First-principles data

Task: estimate the r2SCAN result for pentaniobium trisilicide in I4/mcm.
Answer: volume per atom 16.0 Å³ per atom
In the lab, it shows a volume of 15.91 Å³/atom (diffraction).

Task: estimate the r2SCAN result for copper thiophosphate in P6_3mc.
Answer: volume per atom 17.1 Å³ per atom
Experimentally, Cu3PS4 (Pmn21) has a volume of 17.52 Å³/atom (diffraction).

Q: What does r2SCAN give for sodium orthovanadate in P-42_1c?
A: The volume per atom is 12.8 Å³ per atom.

Q: What does rev-vdW-DF2 give for α-sodium alanate?
A: The volume per atom is 11.4 Å³ per atom.
Experimentally, it has a volume of 11.92 Å³/atom (diffraction).

Q: What does r2SCAN give for UAl4 in Imma?
A: The volume per atom is 19.0 Å³ per atom.

Task: estimate the r2SCAN result for Cs20K6O25Si6 in R-3 (without spin polarization).
Answer: volume per atom 24.6 Å³ per atom

Q: What does r2SCAN give for double perovskite barium lutetium tantalate?
A: The volume per atom is 14.7 Å³ per atom.

Task: estimate the r2SCAN result for CaHf(BO3)2 in R-3.
Answer: volume per atom 11.2 Å³ per atom

Q: What does r2SCAN give for As2NiPr2 in P6_3/mmc?
A: The volume per atom is 23.1 Å³ per atom.

Q: What does r2SCAN give for AuPt4U in F-43m?
A: The volume per atom is 17.9 Å³ per atom.

Task: estimate the r²SCAN+rVV10 result for ILaSn in C2/m.
Answer: volume per atom 36.9 Å³ per atom

Q: What does r²SCAN+rVV10 give for NbO2F in Amm2?
A: The volume per atom is 15.3 Å³ per atom.

Task: estimate the r2SCAN result for KSe4Zr3 in P-6m2.
Answer: volume per atom 22.4 Å³ per atom

Task: estimate the r2SCAN result for CuTiW2 in P4/nmm.
Answer: volume per atom 14.9 Å³ per atom

Task: estimate the r2SCAN result for Ga2Hf5N6 in P-3m1.
Answer: volume per atom 13.0 Å³ per atom

Q: What does r2SCAN give for ScOsSi in P-62m?
A: The volume per atom is 15.3 Å³ per atom.

Task: estimate the r2SCAN result for CoTaTe2 in P3m1.
Answer: volume per atom 24.6 Å³ per atom
As measured, CoTaTe2 (P21/c) has a volume of 22.21 Å³/atom (298 K, diffraction).

Task: estimate the r2SCAN result for rubidium peroxide in Immm.
Answer: volume per atom 22.1 Å³ per atom

Task: estimate the r²SCAN+rVV10 result for KLi5O3 in P2_1/m.
Answer: volume per atom 10.2 Å³ per atom

Task: estimate the r2SCAN result for RbBiF6 in R-3.
Answer: volume per atom 16.7 Å³ per atom
Experimentally, it has a volume of 16.93 Å³/atom (diffraction).

Task: estimate the r²SCAN+rVV10 result for Yb2OsIr in Fm-3m.
Answer: volume per atom 18.4 Å³ per atom

Task: estimate the optB86b-vdW result for As4ClKO6 in P6/mmm.
Answer: volume per atom 17.7 Å³ per atom
In the lab, it shows a volume of 17.68 Å³/atom (diffraction).

Q: What does r²SCAN+rVV10 give for Br2KTl in R-3m?
A: The volume per atom is 35.6 Å³ per atom.

Task: estimate the r2SCAN result for magnesium arsenide in R32.
Answer: volume per atom 23.6 Å³ per atom
As measured, Mg3As2 (Pn-3m) has a volume of 22.70 Å³/atom (diffraction).